Computed values

Calculations on rhombohedral Mn3O6Te in R-3 with r²SCAN+rVV10 yield a calculated minimum vertical gap between the valence and conduction bands of 1.14 eV.

Calculations on cubic Hf6Ni14Si9 in Fm-3m with DFT (r2SCAN) yield a crystal density of 9.63 g/cm³, an energy relative to the most stable decomposition products of 74 meV per atom, a cohesive energy of the solid of 5.73 eV atom⁻¹ and a Fermi-level density of states of 0.30 per eV per atom.

With r²SCAN+rVV10, we obtain for tetragonal AgCl6Cs2Hg in P4_2/mnm a crystal density of 4.60 g/cm³, an energy relative to the most stable decomposition products of 11 meV per atom, a cohesive energy of the solid of 2.78 eV atom⁻¹ and a Fermi-level density of states of 0.29 per eV per atom.

Calculations on orthorhombic AlBrO in Pmmn with HSE06+D3 yield a volume per atom of 16.0 Å³ per atom.

Calculations on CrGe2NaO6 pyroxene with PBEsol+DMFT at 600 K, paramagnetic yield a largest instantaneous local magnetic moment along one axis from DMFT of 3.07 Bohr magnetons, a largest long-lived local moment along one axis in paramagnetic DMFT of 2.9 Bohr magnetons and a PM-phase electronic gap within DMFT of 3.1 eV.

With DFT (r2SCAN), we obtain for orthorhombic LiO4V2 in Pmc2_1 a volume per atom of 9.7 Å³ per atom. In the lab, LiO4V2 (Fd-3m) shows a volume of 10.00 Å³/atom (295 K, diffraction).

With DFT (r2SCAN), we obtain for SrV2O6 in Cc (no spin) a calculated minimum vertical gap between the valence and conduction bands of 2.72 eV.

With r²SCAN+U, we obtain for CrTiO4 in Pmmm (remark: the magnetic order is undecided) a maximum magnetic moment on an individual atom of 1.99 Bohr magnetons, a magnetization of 0.39 T, an absolute spin polarisation at the Fermi level of 100 % and a FM stabilisation energy against the most favourable competing order of 3 meV per magnetic atom.

Calculations on monoclinic CoFe2Na2O5 in P2_1 with DFT (r2SCAN) yield a calculated band gap of 1.12 eV.

With DFT (r2SCAN), we obtain for rhombohedral F6ZnZr in R-3 a volume per atom of 14.7 Å³ per atom.

With r²SCAN+rVV10, we obtain for trigonal Ag2Cl4LiNa in P3m1 a crystal density of 4.01 g/cm³ and a cohesive energy of the solid of 3.17 eV atom⁻¹.

Calculations on monoclinic F4KTi in P2_1/m with r²SCAN+U yield a maximum altermagnetic spin splitting of 0.00 eV, a mean altermagnetic spin-splitting energy ⟨ΔE⟩ of 0.001 eV and an energy of the lowest non-altermagnetic order relative to the lowest altermagnetic order of 0.0 meV per magnetic atom.

With DFT (r2SCAN), we obtain for rhombohedral As3La4Te in R-3m (treated as non-magnetic) a volume per atom of 30.9 Å³ per atom.

With PBEsol+DMFT at 600 K with a fixed double counting, paramagnetic, we obtain for Mn2CoCuSb2 in P-4m2 (double counting: fixed, kelvin: 600) a paramagnetic DMFT band gap of 0.0 eV, a largest long-lived local moment along one axis in paramagnetic DMFT of 3.7 Bohr magnetons and a largest instantaneous local magnetic moment along one axis from DMFT of 3.83 Bohr magnetons.

With DFT (r2SCAN), we obtain for V3W2Os3 in Pm a crystal density of 15.82 g/cm³, an energy relative to the most stable decomposition products of 43 meV per atom, a cohesive energy of the solid of 6.99 eV atom⁻¹ and a Fermi-level density of states of 0.78 per eV per atom.

With hybrid DFT (HSE06), we obtain for orthorhombic Li2O3Si in Cmc2_1 a calculated minimum vertical gap between the valence and conduction bands of 7.49 eV, a crystal density of 2.54 g/cm³ and an energy relative to the most stable decomposition products of -38 meV per atom. Measurements on Li2O3Si (Cmc21) find a density of 2.52 g/cm³ (298 K).